Calculated properties

gadolinium dicarbide [I4/mmm] by optB86b-vdW => spin moment of Gd 6.82 μB
ytterbium hexaboride [Pm-3m] by HSEsol => net moment 0.00 μB/atom
rutile manganese(II) fluoride by r2SCAN+D3 (remark: D3 may have made this false; the highest of several in any direction; with HSE06's ε∞) => LO phonon at Γ 513 cm⁻¹
1T-vanadium diselenide [P-3m1] by PBE+D3 => bulk modulus 46 GPa; vs measured: bulk modulus = 46.5 GPa (1T trigonal, 300 K, high-pressure powder x-ray diffraction)
CeRu4P12 [Im-3] by r2SCAN0 => lattice constant a 8.010 Å; vs measured: a = 8.038 Å (X-ray diffraction)
KCN [Pmmn] by optB88-vdW => bulk modulus 19 GPa; vs measured: KCN (NaCl type, Fm-3m): bulk modulus = 14.3 GPa
silver iodate [Pca2₁] by r2SCAN+rVV10 => energy of formation -0.37 eV/atom; vs measured: formation enthalpy = -41.7 kcal/mol (298 K)
famatinite-type Cu₃SbSe₄ by RPBE => volume 24.3 Å³/atom; vs measured: volume = 22.59 Å³/atom (diffraction)
BaSm₂CuO₅ [Pnma] by BLYP => volume 15.5 Å³/atom; vs measured: volume = 14.42 Å³/atom (diffraction)
B1 magnesium sulfide by r2SCAN => TO phonon at Γ 236 cm⁻¹; vs measured: zone-centre TO phonon = 251 cm⁻¹ (NaCl type)
hexagonal cerium(III) oxide by optB88-vdW => net moment 0.40 μB/atom
thallium bismuth sulfide [R-3m] by HSE06+D3 => lattice constant a 4.048 Å, lattice constant c 21.854 Å; vs measured: a = 4.104, c = 21.872 Å (295 K, diffraction)